{"formula": "Sc2Te2Se", "sg": "I-4m2", "xc": "SevenNet-0 (machine-learned potential)", "remark": "without LO-TO splitting", "highest-frequency Γ mode without LO–TO splitting [cm⁻¹]": 287}
{"formula": "GaHg", "sg": "P2₁3", "case": "+2% uniaxial deformation along [001]", "xc": "GGA-PBE", "calculated density [g cm⁻³]": 9.669, "mean nearest-neighbor separation [Å]": 2.917, "minimum distance from Ga to its nearest neighbors [Å]": 2.917, "longest center-to-vertex distance in the Ga coordination polyhedron [Å]": 3.710, "average lateral strain [%]": -1.055}
{"formula": "PtNiTe2", "sg": "P-3m1", "case": "-1.5% uniaxial strain along [1-100]", "xc": "PET-OMat-S (machine-learned potential)", "ΔE vs. the undeformed cell [meV/atom]": 1.016, "uniaxial normal stress (compression negative) [GPa]": -1.101}
{"formula": "Al₂SeS", "sg": "P3m1", "case": "using the Ga₂SeS cell parameters", "xc": "HSE06@PBE", "theoretical energy band gap [eV]": 1.83}
{"formula": "beta-Si₃N₄", "xc": "MACE-MPA-0 (machine-learned potential)", "formation enthalpy [eV per atom]": -1.17, "measured": "formation enthalpy = -828 kJ/mol (powder, 298.15 K, fluorine combustion calorimetry)"}
{"formula": "Mg₄TeSe₃", "sg": "P4̄3m", "xc": "GGA-PBE", "hole conductivity effective mass (directional harmonic mean) [m₀]": 0.483}
{"formula": "ThTi₂O₆", "sg": "C2/c", "case": "-0.5% uniaxial deformation along [010]", "xc": "GGA-PBEsol", "lowest ω_opt(Γ) (< 0 if imaginary) [cm⁻¹]": 82.89, "orientationally averaged electronic relative permittivity εr,∞": 5.777, "static refractive index n(0) averaged over directions": 2.404}
{"formula": "TiAl3-type VPt₃", "case": "-2% uniaxial deformation along [110]", "xc": "GGA-PBEsol", "average lateral strain [%]": 0.568}
{"formula": "ZrMoSe₃Te", "sg": "P3m1", "case": "under biaxial strain of -2.4% in the (0001) plane, other dimensions fixed", "xc": "r²SCAN+rVV10", "theoretical energy band gap [eV]": 0.00}
{"formula": "SnPbSeTe", "sg": "Pmn21", "case": "at 3 GPa", "xc": "TASK", "hole conductivity effective mass (directional harmonic mean) [m₀]": 0.226}
{"formula": "Ni₃TeO₆", "sg": "R3", "xc": "r²SCAN", "remark": "not the ground state", "lowest ω_opt(Γ) (< 0 if imaginary) [cm⁻¹]": 171.1}
{"formula": "Ba₃HfTi₂O₉", "sg": "Amm2", "case": "+2.4% uniaxial deformation along [001]", "xc": "r²SCAN", "theoretical energy band gap [eV]": 3.10}
{"formula": "NaMgSb", "sg": "P4/nmm", "xc": "GGA-PBE", "theoretical energy band gap [eV]": 1.04}
{"formula": "La2ScTa", "sg": "Pmm2", "case": "on the lattice of La2ScV", "xc": "GGA-PBE", "theoretical energy band gap [eV]": 0.00}
{"formula": "Mn3Al", "sg": "Fm-3m", "xc": "DFT-LDA", "remark": "not the ground state", "net magnetization [Bohr magnetons per atom]": 0.01}
{"formula": "NbZrTi₂O₈", "sg": "I4̄m2", "xc": "GGA-PBE", "remark": "doubtful", "DOS near EF (about ±0.4 eV) [states/eV per atom]": 0.316}